Calculated properties

(101) PtMn surface in P4/mmm, 8.9 Å thick film | r²SCAN (remark: not the ground state) | near-Fermi-level density of states (DOS, window half-width ≈ 0.2 eV): 0.378 states/eV per atom | spin polarization around the Fermi energy: -23.20 % | max. atomic spin moment ms: 4.226 μB
ordered GeSe0.5Te0.5 in Pmc2_1, 2D form, layer count 1 | r2SCAN+rVV10 | average distance from each atom to its closest neighbor: 2.590 Å | geometric thickness (center to center of the outermost atoms): 2.708 Å | lattice parameter along the a axis: 4.024 Å | b lattice parameter: 4.444 Å
(10-10) wurtzite GaP surface, 10.1 Å thick film | GGA-PBE | calculated minimum direct band gap: 1.520 eV [experiment: GaP (wurtzite, P63mc): band gap = 2.13 eV (nanostructure, 4 K)]
ordered Cs0.5K0.5TlO in P-1, neutral K monovacancy, 36-atom host supercell, chemical potentials taken from the elemental phases | r²SCAN | formation energy E_f: 2.55 eV
InTe in R3m, 2D form, layer count 1 | PBE+D3 (remark: doubtful) | directional harmonic mean hole mass ⟨1/mh*⟩⁻¹: 2.564 m_0
(10-10) 2H-GaAs surface, 7.0 Å thick film | GGA-PBE | calculated minimum direct band gap: 1.129 eV [experiment: bulk GaAs (F-43m): band gap = 1.35 eV (direct)]
ordered Ga0.2Al0.8As in Imm2 | HSE06@PBE | calculated minimum direct band gap: 2.138 eV
Cs2SnPbI6 in Pmn2_1 | revPBE (remark: doubtful: it includes the strain energy of another functional's geometry) | E_form: -1.06 eV/atom